Zr$_{3}$S$_{2}$Se$_{4}$ (space group #146)
functional: GFN1-xTB (tight binding)
remark: doubtful: it relaxed to a cell whose proportions differ from the given one's by over 8%
volume: 23.5 Å³ per atom

CsLiZnF$_{6}$ (space group #149)
functional: PET-OMat-S (machine-learned potential)
volume: 17.8 Å³ per atom

D022 VNi3 (space group I4/mmm), -1.5% biaxial strain in the (001) plane
functional: HSE06
volume: 10.6 Å³ per atom
observed: unstrained VNi3 (I4/mmm): volume = 11.31 Å³/atom (diffraction)

HfZrSi$_{2}$As$_{2}$ (space group #99)
functional: HSE12s
volume: 17.7 Å³ per atom

HfSeTe (space group #156), at 1.5 GPa
functional: rVV10
volume: 27.4 Å³ per atom

Ca$_{2}$Co$_{2}$BSi (space group #71)
functional: HSE06
volume: 17.6 Å³ per atom

Cs$_{2}$KRbO$_{4}$Cl$_{2}$ (space group #8)
functional: BEEF-vdW
volume: 30.6 Å³ per atom

ZrCo$_{2}$P$_{2}$ (space group #139)
functional: SOGGA
volume: 12.3 Å³ per atom

ZnCN$_{2}$ (space group #122), -1.5% uniaxial strain along [110]
functional: vdW-DF2
volume: 14.0 Å³ per atom
observed: unstrained ZnCN2 (I-42d): volume = 13.16 Å³/atom (293 K, diffraction)

Sc$_{2}$RuNi (space group #123), at 5 GPa
functional: AM05
volume: 15.1 Å³ per atom

rhombohedral LaCuO$_{3}$, +2.4% uniaxial strain along [0001]
functional: PET-OMat-S (machine-learned potential)
volume: 11.9 Å³ per atom
observed: unstrained LaCuO3 (R-3c): volume = 11.54 Å³/atom (diffraction)

Li$_{2}$PdSb (space group #216)
functional: r2SCAN
volume: 16.0 Å³ per atom